Simulation summary

With PBE, we obtain for TbCo4B4 (space group P42/nmc, No. 137) a lattice parameter a of 5.008 Å and a lattice parameter c of 6.985 Å. Experimentally, it has a = 5.038, c = 7.03 Å (298 K). With PBE, we obtain for La2MgIn9 (space group P-3m1) (-1.5% biaxial strain in the (0001) plane) an electronic DOS in a window of about ±0.4 eV centered on the Fermi energy of 0.481 states/eV per atom, a strain energy of 4.209 meV per atom and an avg. in-plane stress (+ = tension) of -1.739 GPa. With PBEsol, we obtain for TaVMoO8 (space group P1) (P1 order with 80% unlike pairs) an E_form of -2.35 eV atom⁻¹. Calculations on CdCoO2 (space group Pmc21, No. 26) (opposite spins on successive (001) layers) with PBE+U (remark: doubtful: it includes the strain energy of another functional's geometry) yield an energy relative to the ferromagnetically initialized state of -27.88 meV per Co atom. Calculations on rock-salt InSe (space group Fm-3m, No. 225) with PBE yield an electronic DOS in a window of about ±0.2 eV centered on the Fermi energy of 0.520 states/eV per atom and a Fermi-surface average of vF of 8.070 10⁵ m/s. Calculations on CdV2GeO6 (space group R3, No. 146) with PBE yield a net magnetic moment μ of 0.20 μ_B/atom. With PBEsol, we obtain for 27R-SiC (space group R3m, No. 160) ((0001)-plane biaxial strain: -1.2%) an atomic volume of 10.1 Å³/atom. When unstrained SiC (27-layer polytype, R3m) is measured, the volume is 10.34 Å³/atom (diffraction). With PBE, we obtain for SnSi4Ge5 (space group R3m, No. 160) an E_form of 0.07 eV atom⁻¹. With r2SCAN, we obtain for Nb (space group Im-3m) a bulk modulus B0 of 177 GPa. In experiments on it, the bulk modulus is 163.78 GPa (298 K). With HSE06@PBE, we obtain for GeZr3O8 (space group P-4m2) a calculated direct band gap of 2.235 eV. Calculations on PtCoSi (space group F-43m, No. 216) with PBEsol yield a min. optical phonon freq. at Γ (imag. as negative) of 232.7 cm^-1. With PBE, we obtain for CdHgZn2S4 (space group P3m1, No. 156) (-3% (0001) biaxial strain, out-of-plane dimension fixed) a CBM effective mass of 0.11 m_0. With PBE, we obtain for Mg2AuIn (space group Pmm2, No. 25) (+2% (010) biaxial strain, out-of-plane dimension fixed) an average nearest-neighbour interatomic distance of 2.935 Å, a minimum distance from In to its nearest neighbors of 3.020 Å and a largest In–ligand distance in the first coordination shell of 3.530 Å. With PBEsol, we obtain for zinc-blende SiGe (space group F-43m, No. 216) a calculated electronic band gap of 0.47 eV. As measured, Si0.5Ge0.5 (alloy, amorphous) has an optical gap of 1.45 eV (film, hydrogenated a-Si,Ge:H, about 50 at.% Ge, glow discharge, Tauc plot). Calculations on Zn4S3Se (space group P3m1, No. 156) (under +3.6% shear between [0001] and [1-100]) with Stillinger-Weber (force field) yield a strain energy of 2.388 meV per atom and a σ_shear of 1.081 GPa. Calculations on GaAlSb2 (space group Pmn21, No. 31) with B3LYP+D3(BJ)-ATM yield a calculated electronic band gap of 1.37 eV.